Simulation summary

LAK gives the Cl$_{\mathrm{Se}}$ defect in Sn$_{2}$SeTe in R$\bar{3}$m, #166 (1 in 7) a calculated max. energy gap near E$_{F}$ of 0.210 eV and a calculated ε(lowest unoccupied) − ε(highest occupied) of 0.000 eV.
DFT-PBEsol gives MnP-type PtSi(100) surface (11.1 Å film) a mean nearest-neighbour (NN) spacing of 2.391 Å, a vertical distance between the film's topmost and bottommost nuclei of 10.12 Å and a shortest interatomic distance of 2.341 Å.
HSE06@PBE predicts that an isolated sheet of Mo$_{2}$S$_{3}$Se in C2/m, #12 (1 layer) (remark: doubtful) has an ionisation energy of 5.65 eV.
DFT-PBEsol predicts that the Sn$_{\mathrm{Si}}$ defect in full-Heusler Co$_{2}$MnSi (1 in 8) (remark: doubtful: the average over energy may be far from the value at the Fermi level itself, and can even change the other way) has a degree of spin polarisation around E$_{F}$ of 56.27 %.
DFT-r2SCAN gives Ga2LuScO6 in Cm (remark: doubtful: it includes the strain energy of another functional's geometry) a formation enthalpy of -2.85 eV/atom.
DFT-PBE predicts that the Cd$_{\mathrm{Ag}}$ defect in NaAg$_{2}$ in P6/mmm, #191 (1 in 18) (remark: doubtful: it includes the strain energy of another functional's geometry) has a substitution energy of -0.16 eV.
Measurements on CsH2PO4 (P21/m) find a volume of 14.67 Å³/atom (diffraction). MACE-MPA-0 (machine-learned potential) predicts that CsH$_{2}$PO$_{4}$ in P2$_{1}$/m, #11 has a V/N of 15.4 Å^3/atom.
DFT-PBEsol predicts that Cs$_{4}$H$_{4}$Se$_{3}$SO$_{16}$ in P1, #1 has a V/N of 17.2 Å^3/atom.
DFT-PBEsol gives SrFe$_{2}$As$_{2}$(101) surface in I4/mmm, #139 (3.8 Å film) (remark: doubtful) an EA of 4.27 eV.
DFT-PBEsol gives a neutral Ga vacancy in AlGa3AsP3 in R3m (32-atom cell) (remark: doubtful: the moment doesn't fit the electron count, so bands are partly filled on this k-mesh) a total spin moment m$_{s}$ of the cell of 1.717 Bohr magnetons and a max. atomic spin moment m$_{s}$ of 0.143 Bohr magnetons.
MACE-MPA-0 (machine-learned potential) predicts that cinnabar CdTe(10$\bar{1}$0) surface in P3$_{1}$21, #152 (9.1 Å film) has a surface energy γ of 0.22 J/m².
DFT-PBE predicts that the Cd$_{\mathrm{Al}}$ defect (site 2 of 2) in D022 ZrAl$_{3}$ (1 in 27) has a cell length a of 3.971 Å, a cell parameter along the c axis of 9.058 Å, an average distance from the dopant site to its 12 nearest neighbors of 2.970 Å and a relative variation of the volume per atom of 0.940 %.
DFT-PBEsol gives the Mn$_{\mathrm{Ru}}$ defect in RuRhAl$_{2}$ in P4/mmm, #123 (25% Mn) a cell length a of 2.977 Å, a cell parameter along the c axis of 5.928 Å, an average distance from the dopant site to its 8 nearest neighbors of 2.604 Å and a relative variation of the volume per atom of -0.053 %.
DFT-PBE gives the neutral V$_{\mathrm{Si}}$ defect (site 11 of 11) in SnSi$_{11}$ in Cm, #8 (36-atom cell, Si-rich) an E$_{form}$ of 1.24 eV.
DFT-HSE06 predicts that MgZn$_{2}$S$_{3}$(11$\bar{2}$0) surface in P3m1, #156 (5.8 Å film) has a calculated direct band gap of 3.836 eV.
In experiments on GeSe (Pnma), the smallest direct gap is 1.15 eV (single crystal, room-temperature absorption). rev-vdW-DF2 gives α-GeSe a calculated direct band gap of 0.865 eV.